DFT results

compound & symmetry & theory & result & experiment \\
\hline
MnNiLiO$_{4}$ & Imma & HSE06 hybrid DFT & highest zone-centre vibrational wavenumber from HSE06, excluding the LO shift 684 1/cm; IR intensity of the strongest mode (HSE06) 2051 km/mol per formula unit; ΣI_IR/V (all modes, HSE06) 81.88 km/mol per Å³; fraction of the total IR intensity in the strongest line (HSE06) 38 %; HSE06 frequency of the most intense IR mode 444 1/cm & - \\
Cr$_{2}$BaO$_{4}$ & Pmmn & HSE06 hybrid DFT & highest zone-centre vibrational wavenumber from HSE06, excluding the LO shift 668 1/cm; HSE06 differential Raman cross section per unit volume of the most intense peak above 50 cm⁻¹ 19.4 10⁻⁹ per cm and steradian; HSE06-calculated total Raman efficiency S$_{tot}$ for shifts above 50 cm⁻¹ without LO lines 98.9 10⁻⁹ per cm and steradian; HSE06 area fraction of the strongest peak in the Raman spectrum 20 %; HSE06 Raman shift of the most intense line 596 1/cm & - \\
strontianite (SrCO3) & Pnma & HSE06+D3 & highest zone-centre vibrational wavenumber from HSE06, excluding the LO shift 1614 1/cm; fraction of the total IR intensity in the strongest line (HSE06) 39 %; IR intensity of the strongest mode (HSE06) 1194 km/mol per formula unit; ΣI_IR/V (all modes, HSE06) 48.04 km/mol per Å³; HSE06 frequency of the most intense IR mode 1511 1/cm & highest zone-centre phonon 1546 cm⁻¹ (298 K, Raman spectroscopy) \\
NiSb$_{2}$O$_{4}$ & P4$_{2}$/mbc & HSE06 hybrid DFT & highest zone-centre vibrational wavenumber from HSE06, excluding the LO shift 756 1/cm; HSE06 differential Raman cross section per unit volume of the most intense peak above 50 cm⁻¹ 480.8 10⁻⁹ per cm and steradian; HSE06-calculated total Raman efficiency S$_{tot}$ for shifts above 50 cm⁻¹ without LO lines 1421.7 10⁻⁹ per cm and steradian; HSE06 area fraction of the strongest peak in the Raman spectrum 34 %; HSE06 Raman shift of the most intense line 691 1/cm & - \\